Computed values

PET-OMat-S (machine-learned potential) run on MgPd2Ag (Fm-3m) (remark: without LO-TO splitting) finished: highest-frequency Γ mode without LO–TO splitting = 236 cm^-1
PBEsol run on CaLaPt2Zn2 (P-3m1), on the lattice of SrLaPt2Zn2 (remark: without LO-TO splitting) finished: highest-frequency Γ mode without LO–TO splitting = 191 cm^-1
PBEsol run on CaInFeF6 (P312) (remark: without LO-TO splitting) finished: highest-frequency Γ mode without LO–TO splitting = 451 cm^-1
PBEsol run on CaAu5Zn (I-4m2, no. 119) (remark: without LO-TO splitting) finished: highest-frequency Γ mode without LO–TO splitting = 195 cm^-1
optPBE-vdW run on Sb4Se3 (R-3m, no. 166), under uniaxial strain of +1% in the [1-100] direction (remark: without LO-TO splitting) finished: highest-frequency Γ mode without LO–TO splitting = 185 cm^-1
PBEsol run on Ru5Ge (P2/m, no. 10), under uniaxial strain of +1% in the [010] direction (remark: doubtful: it relaxed to a cell whose proportions differ from the given one's by over 8%; without LO-TO splitting) finished: highest-frequency Γ mode without LO–TO splitting = 246 cm^-1
MACE-MPA-0 (machine-learned potential) run on Ge4MgSSe4 (R3m, no. 160) (remark: without LO-TO splitting) finished: highest-frequency Γ mode without LO–TO splitting = 244 cm^-1
PBEsol run on Sr7CaAs4 (R3m) (remark: without LO-TO splitting) finished: highest-frequency Γ mode without LO–TO splitting = 181 cm^-1
PBEsol run on ordered LiIn0.75Ga0.25 (P4/mmm, no. 123) (remark: without LO-TO splitting) finished: highest-frequency Γ mode without LO–TO splitting = 330 cm^-1
HSE06 run on KLuO2 (P63/mmc, no. 194), under +6.75% shear between [1-100] and [11-20] (remark: without LO-TO splitting) finished: highest-frequency Γ mode without LO–TO splitting = 512 cm^-1
PBEsol run on TaW2S4 (C2/m, no. 12) (remark: without LO-TO splitting) finished: highest-frequency Γ mode without LO–TO splitting = 404 cm^-1
r2SCAN run on stishovite (silicon dioxide), under uniaxial strain of -3% in the [100] direction (remark: without LO-TO splitting) finished: highest-frequency Γ mode without LO–TO splitting = 975 cm^-1; vs lab value: unstrained SiO2 (rutile (stishovite), P42/mnm): highest zone-centre phonon = 967 cm⁻¹ (Raman scattering)
PBEsol run on AgRhS2 (P3m1, no. 156) (remark: without LO-TO splitting) finished: highest-frequency Γ mode without LO–TO splitting = 403 cm^-1
PBEsol run on BeMgSn2As4 (I-42m) (remark: without LO-TO splitting) finished: highest-frequency Γ mode without LO–TO splitting = 506 cm^-1
MACE-MPA-0 (machine-learned potential) run on AgCdBi (C2/m, no. 12) (remark: doubtful: it relaxed to a cell whose proportions differ from the given one's by over 8%; without LO-TO splitting) finished: highest-frequency Γ mode without LO–TO splitting = 114 cm^-1
PBEsol run on ZrSnO4 (I41/amd, no. 141) (remark: without LO-TO splitting) finished: highest-frequency Γ mode without LO–TO splitting = 825 cm^-1
r2SCAN run on ordered CaHf0.5Zr0.5Sb0.5P1.5 (Pm, no. 6), +0.5% equibiaxial strain in (001) (remark: without LO-TO splitting) finished: highest-frequency Γ mode without LO–TO splitting = 312 cm^-1
rev-vdW-DF2 run on MgIrCuAl (F-43m, no. 216) (remark: without LO-TO splitting) finished: highest-frequency Γ mode without LO–TO splitting = 332 cm^-1
PET-OMAD-S (machine-learned potential) run on IrCuGa4 (P4/mmm, no. 123) (remark: without LO-TO splitting) finished: highest-frequency Γ mode without LO–TO splitting = 213 cm^-1
HSE06 run on RaMgPH (P3m1, no. 156), same cell size and shape as RaMgAsH (remark: without LO-TO splitting) finished: highest-frequency Γ mode without LO–TO splitting = 1005 cm^-1
MACE-MPA-0 (machine-learned potential) run on AgGaTe2O8 (C2/m, no. 12), same cell size and shape as AgInTe2O8 (remark: without LO-TO splitting) finished: highest-frequency Γ mode without LO–TO splitting = 750 cm^-1
PET-OMAD-S (machine-learned potential) run on In3Al2P4N (Imm2, no. 44) (remark: without LO-TO splitting) finished: highest-frequency Γ mode without LO–TO splitting = 469 cm^-1
SevenNet-l3i5 (machine-learned potential) run on Zn2CoNi (C2/m, no. 12) (remark: without LO-TO splitting) finished: highest-frequency Γ mode without LO–TO splitting = 264 cm^-1
MACE-MPA-0 (machine-learned potential) run on Sc5InN6 (P2/m, no. 10) (remark: without LO-TO splitting) finished: highest-frequency Γ mode without LO–TO splitting = 626 cm^-1